First-principles data

Q: What does DFT (r2SCAN) give for cubic PtCu$_{3}$ (#221)?
A: The average DOS within approximately ±0.2 eV of the Fermi level is 0.404 states/eV per atom.

Task: estimate the DFT (LDA) result for SnSeTe (P63mc) (at 1 GPa).
Answer: average DOS within approximately ±0.2 eV of the Fermi level 0.563 states/eV per atom

Experiment gives Li (Im-3m) a shear modulus of 4.24 GPa, a Young's modulus of 11.5 GPa (bcc), a C11 of 13.1 GPa (A2, single crystal, 298 K, adiabatic) and a C12 of 11.2 GPa (298 K, EBSD-coupled nanoindentation).
Q: What does DFT-PBE give for body-centered cubic lithium?
A: The average DOS within approximately ±0.2 eV of the Fermi level is 0.480 states/eV per atom, the average Fermi velocity is 8.359 10⁵ m/s, the Voigt–Reuss–Hill shear modulus is 4.44 GPa, the E$_{VRH}$ is 12.06 GPa, the elastic stiffness coefficient c$_{11}$ is 15.20 GPa and the elastic stiffness coefficient c$_{12}$ is 13.74 GPa.

Q: What does DFT (LDA) give for molybdenum (remark: doubtful)?
A: The average DOS within approximately ±0.2 eV of the Fermi level is 0.637 states/eV per atom.

Task: estimate the DFT-PBEsol result for orthorhombic Ti$_{3}$VSi$_{4}$ (#47) (-2.4% uniaxial strain along [100]).
Answer: average DOS within approximately ±0.2 eV of the Fermi level 0.588 states/eV per atom and σ (uniaxial, tension positive) -3.814 GPa

Q: What does WC give for tetragonal Ti$_{4}$O$_{5}$ (#87)?
A: The average DOS within approximately ±0.2 eV of the Fermi level is 0.444 states/eV per atom.

Task: estimate the PW91 result for WTiV2Si4 (Pmm2) (-2.25% biaxial strain in the (100) plane).
Answer: average DOS within approximately ±0.2 eV of the Fermi level 0.496 states/eV per atom

Q: What does DFT-PBEsol give for HfTi2MoN4 (P3m1)?
A: The average DOS within approximately ±0.2 eV of the Fermi level is 0.566 states/eV per atom.

Task: estimate the vdW-DF-cx result for simple cubic bismuth.
Answer: average DOS within approximately ±0.2 eV of the Fermi level 0.564 states/eV per atom

Task: estimate the DFT-PBEsol result for D019 WCo$_{3}$.
Answer: average DOS within approximately ±0.2 eV of the Fermi level 0.741 states/eV per atom, spin polarization around the Fermi energy -9.80 % and maximum site-projected spin moment 0.308 μB

Q: What does DFT-PBEsol give for trigonal IrRhNiAl$_{3}$ (#156)?
A: The average DOS within approximately ±0.2 eV of the Fermi level is 0.526 states/eV per atom, the Drude plasma energy ħω_p averaged over directions is 5.111 eV, the ħω_p,ab is 5.186 eV, the unscreened plasma frequency along c is 4.959 eV, the ρ × λ (directional average) is 11.61 10⁻¹⁶ Ω m² and the ρλ figure of merit for basal-plane transport is 11.28 10⁻¹⁶ Ω m².

Task: estimate the PBE+D3(BJ) result for orthorhombic Sn$_{4}$C$_{3}$Ge (#38).
Answer: average DOS within approximately ±0.2 eV of the Fermi level 0.086 states/eV per atom

Q: What does LAK give for hexagonal cobalt(II) telluride (#194)?
A: The average DOS within approximately ±0.2 eV of the Fermi level is 0.608 states/eV per atom and the average Fermi velocity is 3.464 10⁵ m/s.

Q: What does DFT (r2SCAN) give for rhombohedral Li$_{3}$Al$_{2}$ (#166) (+3.6% biaxial strain in the (11-20) plane, other dimensions held)?
A: The average DOS within approximately ±0.2 eV of the Fermi level is 0.189 states/eV per atom, the strain-induced change in total energy is 11.55 meV atom⁻¹ and the average in-plane stress (tensile positive) is 3.234 GPa.

Q: What does DFT-PBEsol give for tetragonal ordered Mo$_{0.5}$W$_{0.5}$N (#123)?
A: The average DOS within approximately ±0.2 eV of the Fermi level is 0.747 states/eV per atom and the average Fermi velocity is 5.374 10⁵ m/s.

Task: estimate the DFT-PBEsol result for a two-dimensional (2D) nanosheet of WVSe$_{2}$Te$_{2}$ (+3% uniaxial strain along a shortest lattice vector).
Answer: average DOS within approximately ±0.2 eV of the Fermi level 0.516 states/eV per atom, strain-induced change in total energy 4.032 meV atom⁻¹ and 2D uniaxial stress σ (positive in tension) 1.323 N/m

Q: What does DFT-PBE give for TiTaCo6 (P4/mmm) (+3.6% uniaxial strain along [100])?
A: The average DOS within approximately ±0.2 eV of the Fermi level is 1.048 states/eV per atom.

Task: estimate the PBEsol+SOC result for tetragonal ordered Ta$_{0.5}$Nb$_{0.5}$Al$_{3}$ (#123).
Answer: average DOS within approximately ±0.2 eV of the Fermi level 0.131 states/eV per atom

Q: What does DFT (LDA) give for hexagonal Ag$_{4}$CuAl$_{5}$ (#187) (+2.25% shear strain between [11-20] and [0001])?
A: The average DOS within approximately ±0.2 eV of the Fermi level is 0.265 states/eV per atom, the strain-induced change in total energy is 1.049 meV atom⁻¹ and the τ is 0.934 GPa.

Task: estimate the DFT (LDA) result for NiAs-type manganese telluride (remark: doubtful).
Answer: average DOS within approximately ±0.2 eV of the Fermi level 0.208 states/eV per atom

Q: What does vdW-DF-C09 give for RhCuAl4 (Cmmm) (at 5 GPa)?
A: The average DOS within approximately ±0.2 eV of the Fermi level is 0.390 states/eV per atom.

Q: What does DFT-PBEsol give for Co2Ni2GeSi3 (Pm) (on the lattice of Ir2Ni2GeSi3)?
A: The average DOS within approximately ±0.2 eV of the Fermi level is 0.365 states/eV per atom.

Q: What does DFT-PBE give for MoNi3 (Pmmn)?
A: The average DOS within approximately ±0.2 eV of the Fermi level is 0.791 states/eV per atom.

Q: What does DFT (r2SCAN) give for cubic NiRu (#221) (at 1.5 GPa)?
A: The average DOS within approximately ±0.2 eV of the Fermi level is 1.021 states/eV per atom and the average Fermi velocity is 4.816 10⁵ m/s.

Q: What does DFT-PBEsol give for HfWZr2Si4 (Pm)?
A: The average DOS within approximately ±0.2 eV of the Fermi level is 0.501 states/eV per atom.

Task: estimate the DFT-PBE result for trigonal CSi$_{3}$ (#156) (-0.5% uniaxial strain along [0001]).
Answer: average DOS within approximately ±0.2 eV of the Fermi level 0.213 states/eV per atom, average Fermi velocity 4.825 10⁵ m/s, strain-induced change in total energy 0.293 meV atom⁻¹ and σ (uniaxial, tension positive) -1.402 GPa

Task: estimate the DFT (r2SCAN) result for rhombohedral Co$_{3}$PtSi$_{4}$ (#146).
Answer: average DOS within approximately ±0.2 eV of the Fermi level 0.426 states/eV per atom

Task: estimate the LAK result for rhombohedral Nb$_{2}$CO (#166).
Answer: average DOS within approximately ±0.2 eV of the Fermi level 0.265 states/eV per atom and average Fermi velocity 7.917 10⁵ m/s

Q: What does DFT-PBE give for Pb2TaSnO6 (P4/mmm) (at 2.5 GPa)?
A: The average DOS within approximately ±0.2 eV of the Fermi level is 0.288 states/eV per atom.

Task: estimate the DFT-PBEsol result for orthorhombic VTiSi$_{2}$ (#65).
Answer: average DOS within approximately ±0.2 eV of the Fermi level 0.663 states/eV per atom and average Fermi velocity 3.285 10⁵ m/s

Q: What does DFT (r2SCAN) give for fluorite-type cobalt disilicide (#225) (-1.5% biaxial strain in the (001) plane)?
A: The average DOS within approximately ±0.2 eV of the Fermi level is 0.321 states/eV per atom and the average Fermi velocity is 7.895 10⁵ m/s.

Q: What does DFT-PBE give for rhombohedral In$_{2}$NAs (#160) (+1% biaxial strain in the (11-20) plane)?
A: The average DOS within approximately ±0.2 eV of the Fermi level is 0.209 states/eV per atom, the strain-induced change in total energy is 1.623 meV atom⁻¹ and the average in-plane stress (tensile positive) is 1.139 GPa.